zinc blende CdSe (No. 216) / r²SCAN / Voigt-Reuss-Hill Poisson ratio ν_VRH: 0.367 / longitudinal sound velocity v_l (polycrystalline): 3.616 km/s / transverse acoustic velocity v_T in polycrystalline form: 1.659 km/s / θ_D^el: 181.2 K [observed: CdSe (P63mc): Poisson's ratio 0.38 (polycrystal, 295 K, from pulse-echo speeds of sound), longitudinal speed of sound 3.57 km/s (single crystal, low temperature, resonant Brillouin scattering), transverse speed of sound 1.622 km/s (polycrystal, 295 K, ultrasonic pulse-echo), Debye temperature 181 K]
hexagonal-diamond Ge (P63/mmc), -3% biaxial strain in the (0001) plane, other dimensions held / PET-OMat-S (machine-learned potential) / lowest ω_opt(Γ) (< 0 if imaginary): 47.66 1/cm
Bi2Sb2SeTe5 (R3m), -1.5% biaxial strain in the (0001) plane / PBE+D3(BJ) / strain-induced change in total energy: 3.239 meV/atom / average in-plane stress (σ_xx + σ_yy)/2 (tensile > 0): -1.106 GPa
Li2BaSrCl6 (No. 123) / PET-MAD-S 1.6 (machine-learned potential) / lowest ω_opt(Γ) (< 0 if imaginary): -55.89 1/cm
CrTi2N3 (No. 164) / PBE / magnetic moment: 0.37 μB per atom
CdHg2Zn5Se8 (Pm) / LDA (remark: doubtful: the gap is so narrow that the bands may be inverted) / electron effective mass: 0.04 m₀
BaSnTi2O6 (No. 123) / r²SCAN (remark: doubtful) / electron effective mass: 0.66 m₀
PtCo2Ni (No. 156), uniaxially strained by -2.4% along [1-100] / PBEsol / a-axis length: 2.556 angstrom / unit cell dimension c: 8.176 angstrom / calculated density: 13.12 g/cm³ / average distance from each atom to its closest neighbor: 2.444 angstrom / shortest Ni nearest-neighbour distance: 2.429 angstrom / maximum first-shell bond length around nickel: 2.663 angstrom
rutile TiO2 (No. 136), -1.2% equibiaxial strain in (100) / PET-OMAD-S (machine-learned potential) / mean atomic volume: 10.2 Å³/atom [observed: unstrained TiO2 (P42/mnm): volume 10.40 Å³/atom (diffraction)]
ScSbTe3, sheet / HSE06 (remark: doubtful: the k-points may have missed a band edge, or a crossing of bands) / calculated energy band gap: 1.61 eV
Ni2AgSn (No. 225), uniaxially strained by -3% along [111] / PET-MAD-S 1.6 (machine-learned potential) / mean atomic volume: 14.3 Å³/atom
SrAuNiSn2 (No. 129) / PBE / highest spin moment of any atom: 0.000 Bohr magnetons